First-principles data

Formula  Symmetry  System  measured  Method  Result
α-titanium  P6<sub>3</sub>/mmc, No. 194  -  volume 17.64 Å³/atom (diffraction)  DFT-LDA  volume 16 Å³/atom
Br<sub>2</sub>Cl<sub>2</sub>Li<sub>2</sub>Mn  Cmmm, No. 65  1 + 1 superlattice  -  WC  largest spin moment on one atom 4.312 μB; magnetocrystalline anisotropy (positive for an easy axis) -0.072 meV/atom; magnetocrystalline anisotropy per volume (positive for an easy axis) -0.539 MJ/m³; orbital moment of the most magnetic element 0.003 μB